Calculated properties

SevenNet-0 (machine-learned potential) run on monoclinic ordered MgS0.5Te0.5 (Cm) finished: heat of formation = -1.11 eV/atom
DFT (PBEsol) run on orthorhombic Li3SbO4 (Pmn21), at 3 GPa finished: atomic volume = 10.9 A^3/atom [measured: Li3SbO4 (P2/c) at ambient pressure: volume 9.49 Å³/atom (293 K, diffraction)]